Calculated properties

Experimentally, CuInS2 (P-4m2) has a = 3.932, c = 5.498 Å (single crystal, single-crystal X-ray diffraction). Experimentally, CuInS2 (chalcopyrite, I-42d) has a density of 4.75 g/cm³. r²SCAN predicts that CuAu-ordered copper indium disulfide has a density of 4.744 g/cm^3, an average nearest-neighbor distance of 2.357 angstrom, a lattice parameter along the a axis of 3.933 angstrom, a unit cell dimension c of 5.489 angstrom and a minimum Cu–neighbor distance d_min of 2.313 angstrom.